When Cd₅SSe₄ (No. 82) is calculated with r²SCAN, the lattice parameter a is 9.615 Å, the lattice parameter c is 6.082 Å, the density is 5.376 g cm⁻³ and the mean nearest-neighbour distance is 2.602 Å.

When CsRb₂AgF₄ (No. 44) is calculated with LDA (remark: doubtful: the cell and its end members may not have kept one structure), the mixing energy relative to Cs₃AgF₄ and Rb₃AgF₄ in the Immm structure is 14.13 meV atom⁻¹.

We ran r²SCAN on TiAuZn2 (F-43m) (on the lattice of TiPdZn2) and found that its λep is 0.499 and its conduction-electron mean free path at 300 K is 3.955 nm.

When CdHgZn₂S₄ (No. 8) (P = 4 GPa) is calculated with r²SCAN (remark: without LO-TO splitting), the highest Γ-point phonon frequency is 342 1/cm.

When HfZrS₃Te (No. 8) ((100) biaxial strain, ε = -0.75%) is calculated with vdW-DF2 (remark: doubtful: the gap is so narrow that the bands may be crossed or inverted), the calculated direct band gap is 0.247 eV.

We ran CHGNet 0.3.0 (machine-learned potential) on Na3As-type Na₃Sb (P = 2 GPa) and found that its mean atomic volume is 27.2 Å³/atom. Measurements on Na3Sb (P63/mmc) at ambient pressure find a volume of 29.48 Å³/atom (diffraction).

We ran PBEsol on AgBiO₃ (No. 12) and found that its GH is 17.40 GPa, its E_Hill is 48.73 GPa, its Poisson's ratio (Hill) is 0.400, its polycrystalline longitudinal sound velocity is 3.607 km/s, its S-wave velocity of the polycrystalline material is 1.472 km/s and its Debye temperature (elastic) is 200.8 K.

When Al2Te5 (Cmc21) (-1% biaxial strain in the (001) plane) is calculated with HSE06+D3, the calculated band gap Eg is 1.63 eV.

When TaB (No. 63) (+0.75% [001] uniaxial strain) is calculated with PBEsol, the wavenumber of the lowest-lying optical phonon at the Brillouin zone centre (negative if imaginary) is 171.4 1/cm.

We ran PBEsol on Be₂Zn₂TeSe₃ (No. 6) ((100) biaxial strain, ε = +1%) and found that its strain-induced change in total energy is 1.838 meV atom⁻¹ and its average in-plane stress (tensile positive) is 1.396 GPa.

We ran PBEsol on HfSi₅C₆ (No. 146) ((0001) biaxial strain, ε = +3%) and found that its wavenumber of the lowest-lying optical phonon at the Brillouin zone centre (negative if imaginary) is 116.9 1/cm, its ⟨ε∞⟩ is 8.927, its isotropically averaged refractive index n(λ → ∞) is 2.988 and its double refraction (ne − no) is 0.068.

We ran r²SCAN on GaAsO₄ (No. 141) and found that its wavenumber of the lowest-lying optical phonon at the Brillouin zone centre (negative if imaginary) is -53.13 1/cm, its ⟨ε∞⟩ is 3.961 and its isotropically averaged refractive index n(λ → ∞) is 1.990.